compound; space group; case; lab value; theory; remark; result
orthorhombic Ba2Sr2Se3Te; No. 47; +2% biaxial strain parallel to (001); -; sX-LDA; -; calculated direct gap Eg,dir 2.292 eV
trigonal ordered GaTe0.5Se0.5; No. 164; -; GaTe0.5Se0.5 (alloy, monoclinic, C2/m): band gap 1.8 eV (nanostructure, photoluminescence); GW (G₀W₀@r2SCAN); doubtful: the result may owe much to the strain of another method's geometry; calculated direct gap Eg,dir 1.298 eV
rhombohedral LaGaO3; R-3c; -; LaGaO3 (Pnma): band gap 4.4 eV; r2SCANh; -; calculated direct gap Eg,dir 5.490 eV
tetragonal Ca4Mg4Si3Ge; No. 107; -; -; r2SCAN0; -; calculated direct gap Eg,dir 1.256 eV
BaSr2Ti3O9; P4/mmm; +1% biaxial strain in the (100) plane; -; HSE06; -; calculated direct gap Eg,dir 3.507 eV
antifluorite beryllium carbide; -; -; -; LDA; -; calculated direct gap Eg,dir 4.189 eV
monoclinic La2YScO6; No. 14; +0.8% biaxial strain parallel to (001); -; HSE06; -; "calculated direct gap Eg,dir 6.109 eV; strain energy 1.449 meV atom⁻¹; mean in-plane stress (negative in compression) 2.202 GPa"
orthorhombic NaS (sodium disulfide); No. 64; -; -; HSE06; -; "calculated direct gap Eg,dir 3.082 eV; hole eff. mass (directional harmonic avg.) 1.466 m0"
Bi2Ge2O7; Fd-3m; +1.2% uniaxial strain along [001]; -; HSE06; -; "calculated direct gap Eg,dir 4.403 eV; hole eff. mass (directional harmonic avg.) 2.463 m0; strain energy 1.210 meV atom⁻¹; longitudinal stress in uniaxial tension (+) or compression (−) 2.910 GPa"
monoclinic C6H18Cl4P2Si; No. 14; under 1 GPa; -; RS-DDH; -; calculated direct gap Eg,dir 7.090 eV
orthorhombic PbTa2O6 (lead metatantalate); No. 51; -; -; M08-SO; -; calculated direct gap Eg,dir 7.287 eV
monoclinic In3Ga4AlAs8; No. 6; -1% biaxial strain parallel to (010); -; evGW0@r2SCAN; -; calculated direct gap Eg,dir 0.879 eV